DFT results

Ba2Er2O5 in C2/m by r2SCAN+SOC => largest spin moment on one atom 2.860 μB, largest orbital moment on one atom, in size 0.945 μB
CuSeO3 in P-1, at 2 GPa by HSE06+D3(BJ) (remark: not the ground state) => largest spin moment on one atom 0.754 μB; vs lab value: CuSeO3 (P21/c): ordered moment 0.73 μB (for Cu, the larger of two copper sites' moments, at 1.5 K, by neutron diffraction, on a powder and a single crystal)
HgMn3STe3 in Amm2, on the lattice of HgZn3STe3 by HSE06 hybrid DFT => largest spin moment on one atom 4.599 μB
half-Heusler GdPdSb by vdW-DF-cx+U => largest spin moment on one atom 6.896 μB
manganese monoxide in Cmc21, -2% biaxial strain in the (001) plane by vdW-DF-cx => largest spin moment on one atom 4.157 μB; vs lab value: unstrained MnO (rocksalt with rhombohedral distortion below the Neel temperature, Fm-3m): ordered moment 4.892 μB (for Mn)
BaRuF6 in R-3m by r2SCAN meta-GGA => largest spin moment on one atom 1.337 μB
K2AuCoO4 in Pm by DFT (PBEsol) => largest spin moment on one atom 1.454 μB
MnFe2Al3 in P4/mmm by HSE06 hybrid DFT (remark: doubtful: the cells may be in different spin or electronic states, so their differences needn't come from the stated change) => largest spin moment on one atom 4.238 μB
CaFeS2O8 in C2/m by HSE06 hybrid DFT => largest spin moment on one atom 3.590 μB
CuC4N2H4Cl2 in C2/m, at 1.5 GPa by r2SCAN+D3(BJ) => largest spin moment on one atom 0.608 μB
Fe2BiSbO8 in Immm by PBEsol+U+SOC (remark: not the ground state) => largest spin moment on one atom 4.397 μB, largest orbital moment on one atom, in size 0.015 μB
OsHBr6 in C2/m, at 2 GPa by B1WC => largest spin moment on one atom 1.794 μB